Simulation summary

Crystal, Space group, System, Method, Remark, Result, experiment
Al4BN4As, "R3m, No. 160", at p = 1 GPa, DFT (r2SCAN), -, atomic volume 11.6 Å³/atom, -
BaRhBiO6, "P312, No. 149", -, DFT (r2SCAN), -, atomic volume 16.3 Å³/atom, -
ZrCo5, "F-43m, No. 216", [111] axis strained uniaxially by -1.2%, DFT (LDA), -, energy relative to the unstrained structure 1.356 meV per atom; σ_uniaxial (tensile > 0) -3.109 GPa, -
Kr (krypton), "P63/mmc, No. 194", [1-100] axis strained uniaxially by +1%, ωB97X, -, computed energy band gap 12.91 eV, "unstrained Kr (solid, Fm-3m): band gap = 11.7 eV (20 K, optical absorption)"
WRu3, Pm-3m, -, DFT-PBEsol, -, mean density of states in a window of roughly ±0.2 eV centred on EF 0.867 states/eV per atom; mean Fermi velocity ⟨vF⟩ 5.044 10⁵ m/s, -
C22H18N2O2S4, "P21/c, No. 14", -, PET-OMAD-S+D3(BJ) (machine-learned potential), doubtful: it relaxed to a cell whose proportions differ from the given one's by over 8%, atomic volume 10.4 Å³/atom, "volume = 11.51 Å³/atom (298 K, diffraction)"
K3Mg2F7, "I4/mmm, No. 139", -2% biaxial strain parallel to (001), DFT (r2SCAN), -, atomic volume 13.4 Å³/atom, -
Sr2TiRuO6, "Fm-3m, No. 225", -, hybrid DFT (HSE06), -, total magnetic moment per atom 0.20 μB per atom, -
ScAgV2O7, "C2, No. 5", -, PET-OMat-S (machine-learned potential), -, atomic volume 14.3 Å³/atom, -
Rn, "Im-3m, No. 229", -, LDA+SOC, -, computed minimum direct energy gap 3.281 eV, -
Co2Pt5Ni3, "C2/m, No. 12", -, DFT-PBEsol, -, shortest center-to-vertex distance in the Pt coordination polyhedron 2.600 angstrom; d_max from Pt to its first coordination shell 2.677 angstrom, -
Cd4GeTe5, "R-3m, No. 166", -, SevenNet-l3i5 (machine-learned potential), -, lowest ω_opt(Γ) (< 0 if imaginary) -47.43 1/cm, -
Ga3AlPAs3, Pmm2, -1.5% uniaxial strain along [100], hybrid DFT (HSE06), -, unit cell dimension a 3.915 angstrom; b lattice parameter 7.954 angstrom; cell length c 5.658 angstrom; density 4.636 g/cm3; mean nearest-neighbor separation 2.408 angstrom; shortest center-to-vertex distance in the Ga coordination polyhedron 2.381 angstrom, -
ZnNi5, R32, -, hybrid DFT (HSE06), doubtful: it includes the strain energy of another functional's geometry, structural energy difference relative to the Cmmm form 73.50 meV per atom, -
Rb2TiF5, "P4/mmm, No. 123", -, DFT-PBEsol, -, mean density of states in a window of roughly ±0.2 eV centred on EF 0.285 states/eV per atom; spin polarisation near the Fermi level 100 %; highest spin magnetic moment among all atomic sites 0.795 Bohr magnetons, -
MnCo2Al3, "I4/mmm, No. 139", -, revTPSS, doubtful: it includes the strain energy of another functional's geometry, formation energy per atom -0.44 eV atom⁻¹, -
CoNi3Al4, "P4/mmm, No. 123", -, DFT (r2SCAN), -, computed energy band gap 0.00 eV, -
Ru2Co3PtAl6, P4/mmm, -, hybrid DFT (HSE06), doubtful, atomic volume 12.9 Å³/atom, -
Mn6S3SeTe2, Cm, -, hybrid DFT (HSE06), -, highest spin magnetic moment among all atomic sites 4.557 Bohr magnetons, -
Cs2CoSeSF, "Cm, No. 8", -, DFT-PBEsol, doubtful: it relaxed to a cell whose proportions differ from the given one's by over 8%, C13 31.09 GPa; C33 91.96 GPa; C44 27.02 GPa; ν_VRH 0.275; longitudinal acoustic velocity (polycrystalline average) 3.970 km s⁻¹; vt (polycrystal) 2.212 km s⁻¹, -
Fe3Sn, P63/mmc, -0.5% biaxial strain in the (10-10) plane, DFT (r2SCAN), -, atomic volume 14.1 Å³/atom, unstrained Fe3Sn (P63/mmc): volume = 13.98 Å³/atom (diffraction)
FeCo3Al2, "P4/mmm, No. 123", [001] axis strained uniaxially by +0.5%, WC, doubtful, spin polarisation near the Fermi level 28.58 %, -
Hf2CBi, "P63/mmc, No. 194", -, optPBE-vdW, -, mean density of states in a window of roughly ±0.2 eV centred on EF 0.453 states/eV per atom, -
HfTiVTe6, "P3m1, No. 156", -0.8% biaxial strain parallel to (0001), rev-vdW-DF2, -, computed energy band gap 0.00 eV, -
TiCrIrZn, "F-43m, No. 216", [001] axis strained uniaxially by -2%, DFT-PBEsol, -, "mean density of states in a window of roughly ±0.2 eV centred on EF 0.269 states/eV per atom; mean Fermi velocity ⟨vF⟩ 2.205 10⁵ m/s; spin polarisation near the Fermi level -67.74 %; highest spin magnetic moment among all atomic sites 2.798 Bohr magnetons; MAE per atom (> 0 for easy axis) -0.086 meV per atom; volumetric magnetocrystalline anisotropy Kmc (positive for easy axis, negative for easy plane) -1.002 MJ/m³", -
rhombohedral sulphur, -, +0.75% biaxial strain parallel to (0001), MGGAC, doubtful, mh* (harmonic average over directions) 2.967 m_0, -
MoCoIrGe, F-43m, -, DFT-PBEsol, -, atomic volume 13.2 Å³/atom, -
CaIrGaSn, "Cmc21, No. 36", -, hybrid DFT (HSE06), -, formation energy per atom -0.65 eV atom⁻¹, -
Ba4Pt, "Pm-3m, No. 221", -, MACE-MPA-0 (machine-learned potential), -, formation energy per atom -0.37 eV atom⁻¹, -
In2Zn5, "R-3m, No. 166", at the lattice parameters of In2Si5, DFT-PBEsol, -, mean nearest-neighbor separation 2.662 angstrom; average Zn-site bond length (first coordination sphere) 2.762 angstrom, -
CaLaFe4Ge4, "P4/mmm, No. 123", -, DFT-PBEsol, -, C13 91.55 GPa; C33 136.2 GPa; C44 64.36 GPa; highest spin magnetic moment among all atomic sites 0.512 Bohr magnetons; ν_VRH 0.301; longitudinal acoustic velocity (polycrystalline average) 5.096 km s⁻¹, -
TiAu4, "I4/m, No. 87", [100] axis strained uniaxially by +1.5%, DFT (r2SCAN), -, cell length c 3.931 angstrom; density 16.32 g/cm3; mean nearest-neighbor separation 2.803 angstrom; shortest center-to-vertex distance in the Ti coordination polyhedron 2.831 angstrom; d_max from Ti to its first coordination shell 2.950 angstrom, "unstrained TiAu4 (tI10, I4/m): a = 6.485, c = 4.002 Å"